At the r²SCAN+D3(BJ) level, CdI2-type silicon disulfide (P-3m1) (under uniaxial strain of +2.25% in the [11-20] direction, other dimensions fixed) (remark: without LO-TO splitting) shows a highest-frequency Γ mode without LO–TO splitting of 566 1/cm. Experimentally, unstrained SiS2 (bulk chain structure of edge-sharing tetrahedra, Ibam) has a highest zone-centre phonon of 630 cm⁻¹ (Raman).

At the HSE06 level, Na3TeO3F3 (R3) (under an applied pressure of 3 GPa) shows a theoretical electronic band gap of 4.82 eV.

At the LDA level, germanium monohydride (GeH) (R-3m) (remark: doubtful: it relaxed to a cell whose proportions differ from the given one's by over 8%) shows a theoretical minimum direct band gap of 0.667 eV.

According to PBEsol, Al4PN2Sb (Pm) has a mean density of states in a window of roughly ±0.2 eV centred on E_F of 0.141 states/eV per atom.

At the MS0 level, magnesium orthosilicate (Mg2SiO4) (Cmc21) shows an average volume per atom of 8.7 Å3/atom. In experiments on Mg2SiO4 (Pnma), the volume is 10.34 Å³/atom (diffraction).

According to r2SCAN, TaVCo6 (Cmmm) (remark: doubtful) has an average volume per atom of 11.7 Å3/atom.

At the PBEsol level, Ca4LaB3O10 (Cm) (under an applied pressure of 2.5 GPa) (remark: without LO-TO splitting) shows a highest-frequency Γ mode without LO–TO splitting of 1338 1/cm.

According to PBEsol, LiAuTe (P63mc) has a c44 of 10.76 GPa, a Poisson's ratio (Voigt–Reuss–Hill average) of 0.394, an aggregate compressional wave velocity V_P of 3.011 km/s, a transverse acoustic velocity v_T in polycrystalline form of 1.262 km/s and an elastic-constant Debye temperature T_D of 152.4 K.

At the PET-MAD-S 1.6 (machine-learned potential) level, Sb3AlP3As (Amm2) (remark: doubtful: it relaxed to a cell whose proportions differ from the given one's by over 8%) shows an average volume per atom of 22.3 Å3/atom.

At the LAK level, InAl3N3As (Pm) shows a mean density of states in a window of roughly ±0.2 eV centred on E_F of 0.032 states/eV per atom.

At the r2SCAN level, ZrCu5P (P4/mmm) shows a heat of formation of 0.08 eV per atom.

According to HSE06, AuIn4 (Ccce) has a mean density of states in a window of roughly ±0.4 eV centred on E_F of 0.352 states/eV per atom.

According to r2SCAN, FeRu3Ga12 (Amm2) (+3.6% biaxial strain in the (001) plane, other dimensions held) has a lowest zone-center optical phonon frequency (negative if imaginary) of 63.09 1/cm.

According to SevenNet-l3i5 (machine-learned potential), VAu5 (P2/m) ((001) plane strained biaxially by +1.5%) has an average volume per atom of 17.6 Å3/atom.

According to PBEsol, Mg2Zr2Au2AgZn (P-4m2) has a bulk resistivity at room temperature of 20.8 μΩ cm.

At the r²SCAN+D3(BJ)+SOC level, In3Ga2P2As3 (C2) shows a CBM effective mass of 0.06 m₀.

According to PET-OMAD-S (machine-learned potential), ScAgTiS4 (Imma) has a bulk modulus B of 81 GPa.

At the HSE06 level, HfTaAu (P4/nmm) shows an average volume per atom of 19.0 Å3/atom.

According to MACE-MPA-0 (machine-learned potential), MoPAs (Cmc21) has a heat of formation of -0.38 eV per atom.

At the rigid-ion Morse (force field) level, lime (calcium oxide) (uniaxially strained by +1.6% along [110]) shows an average volume per atom of 13.7 Å3/atom. As measured, unstrained CaO (Fm-3m) has a volume of 13.92 Å³/atom (300 K, diffraction).

According to HSE06, TaMnIr2 (I-4m2) (remark: not the ground state) has a c13 of 178.5 GPa, a c33 of 341.1 GPa, a c44 of 110.3 GPa, a highest spin moment of any atom of 4.117 μB, a Poisson's ratio (Voigt–Reuss–Hill average) of 0.358 and an aggregate compressional wave velocity V_P of 4.553 km/s.

According to HISS+SOC, MgZn3S3Te (P3m1) has a theoretical electronic band gap of 1.06 eV.

At the r2SCAN level, Be4IrGa (F-43m) (remark: doubtful) shows a CBM effective mass of 0.43 m₀.

At the optB88-vdW level, TaW2MoP4 (Amm2) shows a theoretical electronic band gap of 0.00 eV.